Simulation summary

Na2MgMnF6 (P2_1/c, monoclinic) was studied in r2SCAN+U, where its V/N equals 11.9 Å³/atom. NaLi2Ba3Ag2Po2Te6 (Cmm2, orthorhombic) was studied in r2SCAN+rVV10, where its V/N equals 30.8 Å³/atom. Within r²SCAN, NaCaAg4 (F-43m) is found to have a V/N of 21.2 Å³/atom. Within r²SCAN, Na2Nd3Te2Se3 (R3m, rhombohedral) is found to have a V/N of 29.5 Å³/atom. Within r²SCAN, Sc3Re2GeB2 (Fmm2, orthorhombic) is found to have a V/N of 14.6 Å³/atom. Dy3Er3Pb2B2 (R-3m, rhombohedral) was studied in r²SCAN, where its V/N equals 24.9 Å³/atom. Within r²SCAN, Mg2AlSbN4 (I-4, tetragonal) is found to have a V/N of 12.6 Å³/atom. Sc3BO6 (Cmc21) was studied in r2SCAN+rVV10, where its V/N equals 10.0 Å³/atom. Within r2SCAN+rVV10, Na2Ca2N (R-3m, rhombohedral) is found to have a V/N of 28.5 Å³/atom. Within r2SCANh, CrNbVO6 (P312, trigonal) is found to have a V/N of 10.2 Å³/atom. Al2Ti3Si2O13 (P312) was studied in r²SCAN, where its V/N equals 10.9 Å³/atom. LiAlW7Si13N28 (R3, rhombohedral) was studied in r²SCAN, where its V/N equals 10.9 Å³/atom. Within r2SCAN+rVV10, KGaAl2SnP4 (P3m1, trigonal) is found to have a V/N of 23.3 Å³/atom. Within PBEsol, V2CoNi (P4/mmm) is found to have a V/N of 11.3 Å³/atom. Within r²SCAN, Co4RuBe20Al4Si (R3m, rhombohedral) is found to have a V/N of 8.8 Å³/atom. Within r²SCAN, Ga6GeAs4TeSe4 (P1, triclinic) is found to have a V/N of 24.6 Å³/atom. Within r²SCAN, LuY2ScGa2Sb2O14 (C2/m, monoclinic) is found to have a V/N of 11.7 Å³/atom. Within r2SCAN+rVV10, Sc2Cd2O (Fd-3m, cubic) is found to have a V/N of 19.8 Å³/atom. Within HSE06, ZnSi2C2 (R-3m, rhombohedral) is found to have a V/N of 12.5 Å³/atom. UFeC2 (P4/nmm, tetragonal) was studied in r²SCAN, where its V/N equals 11.6 Å³/atom. Within r2SCAN+rVV10, In16O19F5 (P1) is found to have a V/N of 13.8 Å³/atom. Within r2SCAN+rVV10, Mg2GeSe3 (Imm2, orthorhombic) is found to have a V/N of 21.1 Å³/atom. Within r²SCAN, Sc2B2N (R-3m, rhombohedral) is found to have a V/N of 10.6 Å³/atom. NaAg3Ti2Se6 (P31m) was studied in r2SCAN+rVV10, where its V/N equals 22.3 Å³/atom. Within r²SCAN, Ca2Cu9Au (Pmm2) is found to have a V/N of 15.3 Å³/atom. Within r²SCAN, Ti4Ge2N7 (P-3m1) is found to have a V/N of 10.5 Å³/atom. Mn3Al4Ge2 (Immm, orthorhombic) was studied in r²SCAN, where its V/N equals 14.2 Å³/atom. Within HSE06+D3, zinc chloride (P-3m1, trigonal) is found to have a V/N of 20.7 Å³/atom. Measurements on ZnCl2 (P21/c) find a volume of 25.10 Å³/atom (diffraction). Within r2SCAN+rVV10, FeTlAlH6 (C2/m, monoclinic) is found to have a V/N of 11.8 Å³/atom. Within r2SCAN+rVV10, PbBi4Sb4Se (I4) is found to have a V/N of 32.0 Å³/atom. MgNiMnF6 (Pna2_1, orthorhombic) was studied in r2SCAN+U, where its V/N equals 11.5 Å³/atom. Within r2SCAN+rVV10, Tl4RaSe7 (Pc) is found to have a V/N of 31.6 Å³/atom.